AuGaSiO5 (Pmma, #51)
functional: r2SCAN+rVV10
volume: 12 Å³/atom

rock-salt PaAs
functional: r2SCAN+rVV10
formation energy: -1.2 eV/atom

Sb4B19O2N17Br5F (P1)
functional: r2SCAN+rVV10
volume: 14 Å³/atom

GaAlGeO5 (P2/m, #10), treated as non-magnetic
functional: r2SCAN+U
density: 5.16 g/cm³

SiS2 (Pna21, #33), treated as non-magnetic
functional: r2SCAN+rVV10
formation energy: -0.7 eV/atom
observed: SiS2 (Ibam): formation enthalpy = -250 kJ/mol (298 K, thermochemical tables)

spinel Zn2SiO4, (310)-oriented surface
functional: DFT (r2SCAN)
surface energy: 1.2 J/m2

Ni2Al3Si (P4/nmm)
functional: DFT (r2SCAN)
volume: 14 Å³/atom

Ni2VGe (P63/mmc)
functional: DFT (PBEsol)
formation energy: -0.3 eV/atom

LaTa2NbN6 (I-4m2, #119)
functional: DFT (r2SCAN)
computed least direct gap: 0.57 eV

ZrTi2N4 (Fd-3m, #227)
functional: DFT (r2SCAN)
volume: 12 Å³/atom

MnHfN2 (Pna21, #33)
functional: hybrid DFT (HSE06)
computed band gap: 2.5 eV

CoAl2Mo8S20 (P-3m1, #164)
functional: DFT (PBEsol)
computed band gap: 0.0 eV

BaGeIrO6 (P312, #149)
functional: DFT (r2SCAN)
gain of the lowest order found, collinear or not, over the try's own: 5.6 meV per magnetic atom
gain of a non-collinear order with the crystal held: 4.5 meV per magnetic atom
angle between the nearest spins that lie on no one line: 120 °
gain of a non-collinear order over the lowest collinear one: 4.3 meV per magnetic atom
gain of a non-coplanar order over the lowest flat or collinear one: 0.0 meV per magnetic atom
magnetisation with spins free to turn: 0.00 T

Y2O2(CN2) (P-3m1)
functional: AFQMC on cohesion (with the RPA's size correction)
cohesive energy by AFQMC: 6.85 eV per atom
share of the cohesive energy that comes from correlation: 31 %

ZrSnO3 (P21/c, #14)
functional: r2SCAN+rVV10
density: 5.93 g/cm³
cohesive energy: 6.43 eV/atom

MgTiNi2 (Fm-3m, #225)
functional: DFT (r2SCAN)
density: 5.91 g/cm³
energy above competing phases: 78 meV/atom
cohesive energy: 4.19 eV/atom
states at Fermi level: 0.74 per eV per atom